Calculated properties

Formula, Symmetry, Case, Theory, Remark, Result, experiment
W₄Se₇Te, P3m1, under biaxial strain of -2.4% in the (0001) plane, PET-MAD-S 1.6+D3(BJ) (machine-learned potential), -, E(ε) − E(0) 17.16 meV per atom; average in-plane stress (σxx + σyy)/2 (tensile > 0) -5.537 GPa, -
LaCu₂, P6/mmm, -, PBEsol, -, lattice constant a 4.279 Å; c-axis lattice parameter 3.741 Å; calculated density 7.445 g/cm³; avg. NN distance rNN 2.680 Å, "a = 4.345, c = 3.819 Å (diffraction)"
Sb2TeSe, P3m1, -1% biaxial strain in the (0001) plane, PBE+D3(BJ), -, E(ε) − E(0) 1.523 meV per atom; average in-plane stress (σxx + σyy)/2 (tensile > 0) -0.829 GPa, -
In₄Se₃S, P3m1, -, PBE+D3(BJ), without LO-TO splitting, highest phonon wavenumber at q = 0 (without LO–TO splitting) 260 cm-1, -
CrTaS4, P-6m2, on the lattice of CrTaSe4, LDA, -, density of electronic states g(E) within roughly 0.2 eV on either side of the Fermi level 0.595 states/eV per atom; largest on-site spin moment 0.000 Bohr magnetons, -
W₂MoS₆, P3m1, under biaxial strain of -1.5% in the (0001) plane, GFN1-xTB (tight binding), doubtful: it relaxed to a cell whose proportions differ from the given one's by over 8%, cell volume per atom 17 Å³ per atom, -
MoReS₂Se₂, Cm, under biaxial strain of -0.8% in the (100) plane, PBE+D3(BJ), -, lattice constant a 12.57 Å; b 3.146 Å; c-axis lattice parameter 5.510 Å; calculated density 7.772 g/cm³; avg. NN distance rNN 2.426 Å; shortest Mo–neighbor distance in the first coordination shell 2.392 Å, -
LiF₂H, R-3m, under biaxial strain of +2% in the (0001) plane, revPBE+D3(BJ), -, cell volume per atom 9 Å³ per atom, -